Formula; Symmetry; Functional; Volume [Å³/atom]; lab value
rocksalt TiN; -; DFT (PBE); 9.6; volume = 9.49 Å³/atom (diffraction)
Hf2N2O; #139; SevenNet-l3i5+D3(BJ) (machine-learned potential); 17.2; -
LiBi7SbInTe14; #6; MACE-MPA-0+D3(BJ) (machine-learned potential); 32.3; -
Li2La2In11Ga; #42; PET-OMat-S (machine-learned potential); 25.2; -
RuO2; #205; DFT (PBEsol); 9.3; RuO2 (P42/mnm): volume = 10.45 Å³/atom (diffraction)
La2Ru6Si3Ge; #187; PET-OMAD-S (machine-learned potential); 16.6; -
AlGaBN3; Pm; PET-OMat-S (machine-learned potential); 9.3; -
InAl4P2As3; #160; DFT (PBEsol); 22.9; -